Computed values

Formula, Space group, Case, Theory, Remark, Result, expt.
δ-TiN, -, -, SCAN+rVV10, -, volume per atom 9.5 A^3/atom, volume = 9.51 Å³/atom (diffraction)
ScNbS4, C2/m, -, optB88-vdW, doubtful: it includes the strain energy of another functional's geometry, E_form -1.35 eV/atom, -
ordered Cd0.4Hg0.6S, "R3m, No. 160", -, DFT (PBEsol), -, lowest optical phonon frequency at Γ (imaginary shown as negative) 20.01 1/cm, -
OsRuFe2P8, "C2/m, No. 12", -, DFT (PBEsol), -, E_form -0.65 eV/atom, -
MgO2, Pa-3, -, r2SCAN meta-GGA, -, a-axis length 4.826 Å; mass per unit volume 3.327 g/cm³; mean distance to the closest neighbouring atom 1.689 Å, "density = 3.3 g/cm³; MgO2 (Pa-3): a = 4.839 Å (nanostructure, powder XRD matched to a JCPDF card)"
AlBN2, "Pm, No. 6", "uniaxial ε_[100] = +2%, ε_⊥ = 0", DFT-LDA, -, stress along the uniaxial loading direction (positive for tension) 4.309 GPa, -
GaAl2N3, "I-4m2, No. 119", (001) in-plane biaxial strain of -3%, HSE06@PBE, -, calculated energy band gap 4.34 eV, "GaAl2N3 (alloy, P63mc): band gap = 4.87 eV (film, optical transmittance and reflectance)"
TiNbNi2Zn2, "P-3m1, No. 164", -, optB88-vdW, -, N(E) within ~0.2 eV of E_F 0.462 states/eV per atom, -
Sr2IrO3, Immm, -, r2SCAN-L, -, N(E) within ~0.2 eV of E_F 0.288 states/eV per atom, -
AgCuGa2Se4, "I-4, No. 82", under 4 GPa, DFT (PBEsol), -, volume per atom 21.7 A^3/atom, -
Al2O3, "C2/m, No. 12", -, DD-RSH-CAM+SOC, -, calculated energy band gap 8.74 eV, Al2O3 (R-3c): band gap = 9.6 eV (XPS valence edge plus core-level electron energy loss onset)
HfSiCSn, "P3m1, No. 156", lattice parameters set to GeSiCSn values, DFT (PBEsol), -, N(E) within ~0.2 eV of E_F 0.173 states/eV per atom; average electron speed at the Fermi level 5.973 10⁵ m/s, -
ZnSiN2, I-42d, at 15 GPa, HSE06 hybrid DFT, -, calculated lowest direct bandgap 4.763 eV, -
HfSnS2Se2, C2/m, -, r2SCAN+rVV10, without LO-TO splitting, highest Γ-point phonon frequency 314 1/cm, -
Nb3Sb, "Pm-3n, No. 223", -, DFT (PBEsol), -, volume per atom 17.9 A^3/atom, volume = 18.19 Å³/atom (diffraction)
CrFePt2Pd2Cu2, "C222, No. 21", -, HSE06 hybrid DFT, not the ground state, E_form -0.35 eV/atom, -